Calculated properties

hexagonal tungsten bronze iron trifluoride was studied in r2SCAN meta-GGA, where its atomic volume equals 14.8 Å³/atom. In the lab, FeF3 (R-3c) shows a volume of 12.98 Å³/atom (diffraction).
Within r2SCAN meta-GGA, SrSc2SiO6 in Cmc21 is found to have an atomic volume of 12.8 Å³/atom.
Ag2MnV3S8 in R3m was studied in r²SCAN+rVV10, where its net spin moment equals 0.57 Bohr magnetons per atom.
Within r2SCAN meta-GGA, YMgAuO3 in P3 is found to have a net spin moment of 0.00 Bohr magnetons per atom.
Within r²SCAN+rVV10, In12P10S3 (11-20) in R3 (remark: may be polar) is found to have an E_surf of 0.92 J/m^2.
Within DFT (PBEsol), LiV2Co2Pd7 in P4/mmm (remark: the magnetic order is undecided) is found to have a maximum on-site magnetic moment of 1.35 Bohr magnetons, a magnetic polarization J of 0.14 T and a magnitude of the spin polarisation of the Fermi-level density of states of 56 %.
La2GdO4 in P-3m1 was studied in r2SCAN meta-GGA, where its K_0 equals 98 GPa.
MgMn2Rh2P4 in Cmcm was studied in r²SCAN+rVV10, where its atomic volume equals 15.1 Å³/atom.
Within r²SCAN+U, Ag2HfVO5 in P-3 is found to have a net spin moment of 0.00 Bohr magnetons per atom.
Tl2RaGeTe4 (111) in P21/c was studied in r2SCAN meta-GGA, where its E_surf equals 0.22 J/m^2.
rock salt titanium monocarbide was studied in r2SCAN meta-GGA, where its shear modulus G equals 193 GPa and its Young's modulus of elasticity equals 466 GPa. Experimentally, TiC (Fm-3m) has a shear modulus of 188 GPa (isotropic average) and a Young's modulus of 430 GPa (rocksalt).
Ti5Mn8 in Cm was studied in r2SCAN meta-GGA, where its K_0 equals 72 GPa.